DFT results

Calculations on tetragonal Mo3Cr5 [P4/mmm] with DFT-PBEsol yield a volume of 13 Å^3/atom.

Calculations on SnP [P-3m1] with BEEF-vdW (remark: doubtful: it relaxed to a cell whose proportions differ from the given one's by over 8%) yield a volume of 28 Å^3/atom.

Calculations on rhombohedral Cu3Ag3In2 [R-3m] (-1.5% biaxial strain in the (10-10) plane) with DFT-r2SCAN yield a volume of 16 Å^3/atom.

With DFT-PBEsol, we obtain for trigonal TlCuBrI [P3m1] a volume of 34 Å^3/atom.

Calculations on monoclinic yttrium tantalate [P21] with SevenNet-l3i5 (machine-learned potential) yield a volume of 12 Å^3/atom. In the lab, YTaO4 (P2/c) shows a volume of 12.22 Å³/atom (diffraction).

With MACE-MPA-0 (machine-learned potential), we obtain for rhombohedral PbNiC2O6 [R-3m] (at 7.5 GPa) a volume of 11 Å^3/atom.

Calculations on Li6TeO6 [R-3] with DFT-r2SCAN yield a volume of 10 Å^3/atom. In the lab, Li6TeO6 (R-3) shows a volume of 9.70 Å³/atom (diffraction).

With DFT-r2SCAN, we obtain for A15 Mo3Pt [Pm-3n] (at 10 GPa) a volume of 15 Å^3/atom. When Mo3Pt (Pm-3n) at ambient pressure is measured, the volume is 15.50 Å³/atom (diffraction).

With DFT-r2SCAN, we obtain for Cs4KCuO2Se [P4/mmm] a volume of 35 Å^3/atom.

Calculations on AgPS [Pnma] (at 1 GPa) with DFT-r2SCAN yield a volume of 20 Å^3/atom.

Calculations on tetragonal TaNbO5 [P4/nmm] with MS-B86bl yield a volume of 15 Å^3/atom.

With CHGNet 0.3.0 (machine-learned potential), we obtain for orthorhombic YZnGa [Imm2] a volume of 20 Å^3/atom.

Calculations on rhombohedral SrSnF6 [R-3m] with MACE-MPA-0 (machine-learned potential) yield a volume of 15 Å^3/atom.

With DFT-PBEsol, we obtain for RbMoBr6 [R-3m] a volume of 31 Å^3/atom.

Calculations on monoclinic C22H8NiO6S12 [P21/c] with r2SCAN+D3(BJ) yield a volume of 14 Å^3/atom. Experimentally, it has a volume of 14.38 Å³/atom (290 K, diffraction).

Calculations on cubic ordered Mg0.25Zn0.75Po [P-43m] with HISS yield a volume of 33 Å^3/atom.

Calculations on Ti4CoAl3 [Cm] (+0.5% biaxial strain in the (001) plane) with DFT-r2SCAN yield a volume of 15 Å^3/atom.

Calculations on tetragonal zirconium tritelluride [P4/nmm] with MACE-MPA-0 (machine-learned potential) yield a volume of 30 Å^3/atom. Experimentally, ZrTe3 (P21/m) has a volume of 28.95 Å³/atom (293 K, diffraction).

Calculations on monoclinic Mg2CdZnTe4 [Cm] (-1.5% uniaxial strain along [001]) with DFT-HSE06 yield a volume of 33 Å^3/atom.

Calculations on orthorhombic RuGa2 [Fddd] (+1% biaxial strain in the (001) plane) with SevenNet-l3i5 (machine-learned potential) yield a volume of 15 Å^3/atom.

With PET-OMat-S (machine-learned potential), we obtain for hexagonal Ni3AgInBi [P-6m2] a volume of 17 Å^3/atom.

With WC, we obtain for tetragonal Fe4Pt [I4/m] a volume of 12 Å^3/atom.

Calculations on orthorhombic plutonium monosilicide [Pnma] with MACE-MPA-0 (machine-learned potential) yield a volume of 22 Å^3/atom. Experimentally, PuSi (Pnma) has a volume of 21.85 Å³/atom (diffraction).

Calculations on Sr3CaO4 [Pm-3m] with MACE-MPA-0 (machine-learned potential) yield a volume of 17 Å^3/atom.